Computed values

Q: What does PBE+D3(BJ) give for Bi2Sb4Se3Te6 (space group #12)?
A: The a-axis length is 19.75 angstrom, the unit cell dimension b is 4.215 angstrom, the unit-cell parameter c is 13.83 angstrom, the ρ is 6.990 g/cm3, the average nearest-neighbour interatomic distance is 2.988 angstrom and the β (conventional cell) is 128.1 °.

Q: What does LDA give for the (11-20) surface plane of scandium indium nitride (ScInN2) (space group #156) (film 5.3 angstroms in thickness)?
A: The surface energy is 1.80 J/m^2.

When CdI2 (P-3m1) is measured, the band gap is 3.48 eV (an indirect gap, at 77 K, by optical absorption, on a single crystal).
Task: estimate the LAK result for 2H-cadmium diiodide (space group #164).
Answer: theoretical bandgap 2.91 eV

Task: estimate the PBE result for the (001) surface plane of intermetallic IrCo4 (space group #12) (film 10.7 angstroms in thickness).
Answer: average DOS within approximately ±0.2 eV of the Fermi level 1.363 states/eV per atom, electron spin polarization in an energy window around EF -45.87 % and maximum site-projected spin moment 1.861 μB

Q: What does MEAM (force field) give for the (001) surface plane of intermetallic CoPd (space group #12) (film 8.7 angstroms in thickness)?
A: The surface energy is 2.04 J/m^2.

Experimentally, Fe (Im-3m) has a volume of 11.78 Å³/atom (diffraction).
Task: estimate the PET-OMat-S (machine-learned potential) result for bcc elemental iron (space group #229).
Answer: cell volume per atom 11.4 Å³ per atom

Task: estimate the PET-MAD-S 1.6 (machine-learned potential) result for the (100) surface of ThGeTe (space group I4/mmm) (8.3 Å film) (remark: doubtful: the cells may differ in a second way, such as a distortion that only some of them made, so their differences needn't come from the stated change).
Answer: surface energy 1.08 J/m^2

Task: estimate the PET-MAD-S 1.6 (machine-learned potential) result for neutral interstitial S (S(i)) in Hf4TaS6Te4 (space group #164) (45-atom supercell, referenced to the pure elements) (remark: doubtful: it includes the strain energy of another functional's geometry).
Answer: formation enthalpy 3.11 eV

Q: What does r2SCAN+SOC give for TiSnSSe3 (space group #6) (remark: doubtful: it includes the strain energy of another functional's geometry)?
A: The E_f is -0.82 eV per atom.

Q: What does PBE+D3(BJ) give for a neutral Cd vacancy in MgCdZnO3 (space group P3m1) (24-atom cell, from the pure elements) (remark: doubtful: it includes the strain energy of another functional's geometry)?
A: The formation enthalpy is 3.62 eV.

Q: What does PBE give for a neutral Te monovacancy (V(Te)) (site 1 of 3) in a sheet of Bi2Sb2S3Te3 (20-atom supercell) (remark: doubtful)?
A: The ionization potential is 5.63 eV.

Q: What does SCAN give for the (11-20) surface plane of K2ClI (space group #166) (film 11.4 angstroms in thickness)?
A: The ionization potential is 5.57 eV.

Q: What does PBE+D3(BJ) give for a freestanding sheet of HfSSe (space group #186) (1-layer)?
A: The average nearest-neighbour interatomic distance is 2.606 angstrom, the thickness t measured between outermost atomic centres is 3.254 angstrom and the a-axis length is 3.574 angstrom.

Q: What does MACE-MPA-0 (machine-learned potential) give for the (100) surface of SnSiO4 (space group P-421m) (8.9 Å film)?
A: The surface energy is 0.84 J/m^2.

In the lab, Bi2Se3 (R-3m) shows a volume of 28.38 Å³/atom (diffraction).
Task: estimate the GFN1-xTB (tight binding) result for rhombohedral dibismuth triselenide.
Answer: cell volume per atom 25.6 Å³ per atom

Q: What does revPBE give for magnesium cadmium zinc oxide (MgCdZn2O4) (space group #6) (remark: doubtful: it includes the strain energy of another functional's geometry)?
A: The E_f is -1.48 eV per atom.